compound & symmetry & case & theory & remark & volume [Å³/atom] & measured \\
\hline
ordered K₀.₅Li₀.₅Te & P6₃/mmc, hexagonal & at 3 GPa & r2SCAN & - & 31.0 & - \\
AgCuN & Cmce & - & PET-OMAD-S (machine-learned potential) & doubtful: it relaxed to a cell whose proportions differ from the given one's by over 8% & 12.4 & - \\
ordered Ga₀.₅Al₀.₅As₀.₅Sb₀.₅ & R3m, rhombohedral & - & r2SCAN+D3(BJ) & - & 25.5 & - \\
6H-zinc sulfide & - & started as P63mc (form 1) & Stillinger-Weber (force field) & - & 19.7 & ZnS (16-layer polytype, P63mc): volume 19.78 Å³/atom (diffraction) \\
Sr3Zr2NbO9 & P-3m1 & - & PET-OMat-S (machine-learned potential) & - & 14.3 & - \\
ordered Sn₀.₅Ge₀.₅ & R3̄m, rhombohedral & - & GFN1-xTB (tight binding) & - & 28.6 & - \\
γ-GaSe & R3m & +1.2% biaxial strain in the (0001) plane & PET-OMAD-S+D3(BJ) (machine-learned potential) & - & 23.2 & unstrained GaSe (P63/mmc): volume 24.24 Å³/atom (diffraction) \\
MoO2Se & P4/mmm & - & PBEsol+U & - & 17.8 & - \\